CdHF (F-43m)
functional: HSE06
calculated smallest direct gap: 3.622 eV

TiO2-II (Pbcn)
functional: HSE06
calculated smallest direct gap: 4.163 eV
expt.: TiO2 (anatase, I41/amd): smallest direct gap 3.98 eV (experiment quoted from earlier work)

Mo2SeTe3 (P3m1), +1% biaxial strain in the (0001) plane
functional: LDA
calculated smallest direct gap: 0.739 eV

SnWO5 (Cm), +1.5% biaxial strain in the (001) plane
functional: WC
calculated smallest direct gap: 2.134 eV

PbSiP2 (R3m)
functional: WC
remark: doubtful: the gap is so narrow that the bands may be crossed or inverted
calculated smallest direct gap: 0.578 eV

Mg3Y2As4 (P-43m), +0.75% biaxial strain in the (001) plane
functional: LDA
calculated smallest direct gap: 1.602 eV

Zn2SSe (R3m), +2.25% uniaxial strain along [1-100]
functional: GLLB-SC
calculated smallest direct gap: 2.329 eV

Mg4Se3Te (P3m1), +1.6% uniaxial strain along [1-100], other dimensions held
functional: GW (G0W0@PBEsol)
calculated smallest direct gap: 2.838 eV